* MgZnO2 (#156): MACE-MPA-0 (machine-learned potential) elastic constant C44 40.91 GPa, Poisson's ratio νH in the Hill approximation 0.345, polycrystalline P-wave velocity 6.678 km s⁻¹, aggregate shear-wave velocity VS 3.244 km s⁻¹, elastic Debye temperature θD 470.7 K
* Ga3N2As (#119): PBEsol volume per atom 15 Å^3/atom
* GaN, 10 GPa: Tersoff (force field) volume per atom 11 Å^3/atom; vs experimental value: GaN (P63mc) at ambient pressure: volume 11.52 Å³/atom (diffraction)
* K3MnSn2O7 (#15): PBE+U formation energy per atom -1.9 eV/atom
* PbBi2Te4, isolated sheet: PBEsol E_vac − E_VBM 5.4 eV
* TaVO5 (Pmn21), on the lattice of TaNbO5: PBE mean nearest-neighbour distance 1.819 angstrom, ⟨d⟩ from the V site to its 6 NNs 2.009 angstrom
* In4GaP3As2 (#160), (0001) plane strained biaxially by -2.4%: PBEsol volume per atom 25 Å^3/atom
* NbSnReWS8 (Pmm2): PBE (remark: doubtful: it includes the strain energy of another functional's geometry) formation energy per atom -0.5 eV/atom